DFT results

| crystal | symmetry | case | functional | remark | result | experiment |
|---|---|---|---|---|---|---|
| Zr2Ti3C5 | Immm | - | r2SCAN | - | DOS within ~0.4 eV of E_F 0.144 states/eV per atom | - |
| TlSe-type indium(II) telluride | - | I replacing Te, 1 in 16 | PBEsol | doubtful: it includes the strain energy of another functional's geometry | energy of substitution 0.00 eV | - |
| LaPdGa | P-62m | - | PET-OMat-S (machine-learned potential) | - | G_VRH 21.30 GPa; Hill-averaged Young's modulus 58.15 GPa; C11 94.14 GPa; C12 44.44 GPa; C13 76.81 GPa; C33 107.9 GPa | - |
| BaIr4Si4 (001) | I4/m | 6.1 Å film | r2SCAN+SOC | - | DOS within ~0.2 eV of E_F 0.564 states/eV per atom | - |
| Ta7W5 | Cmmm | Ti replacing W (next to 7 Ta and 7 W), 1 in 10 | HSE06 | - | DOS within ~0.4 eV of E_F 0.750 states/eV per atom | - |
| rutile germanium oxide | - | Ir replacing Ge, 1 in 8 | HSE06 | doubtful | calculated widest DOS gap near the Fermi level E_F 1.655 eV | undoped GeO2 (rutile, P42/mnm): band gap = 4.68 eV (10 K, optical absorption) |
| La2FePdO6 | R-3 | Ni replacing Pd, 1 in 4 | r2SCAN | not the ground state | length of lattice vector a 5.646 Å; lattice constant c 13.36 Å; mean dopant–neighbour distance over the 6 closest atoms 2.052 Å; per-atom volume change ΔV/V_0 -1.162 % | - |
| RuRhZnSn (110) | F-43m | 6.5 Å film | PBEsol | - | calculated energy band gap 0.00 eV | - |
| AlB3N2P2 | Cm | - | rev-vdW-DF2 | - | E_form -0.36 eV per atom | - |
| CeSi2 (cerium disilicide) | I41/amd | Ge replacing Si, 1 in 20 | r2SCAN | - | length of lattice vector a 4.102 Å; lattice constant c 14.16 Å; mean dopant–neighbour distance over the 3 closest atoms 2.430 Å; per-atom volume change ΔV/V_0 0.552 % | - |
| Ca4Mg (110) | I4/m | 20.3 Å film | MEAM (force field) | - | surface energy σ 0.39 J/m2 | - |
| Mg2Pb6Te5SSe2 | P1 | - | MACE-MPA-0 (machine-learned potential) | - | G_VRH 15.61 GPa; Hill-averaged Young's modulus 39.16 GPa; largest normal-mode wavenumber at the simulation cell's Brillouin-zone center 236.0 cm-1; ΔE_mix vs. Cm MgPb3S3Se and Cm MgPb3Te3Se 2.882 meV atom⁻¹; Poisson's ratio ν_H in the Hill approximation 0.254; longitudinal wave velocity of the polycrystalline aggregate 2.611 km/s | - |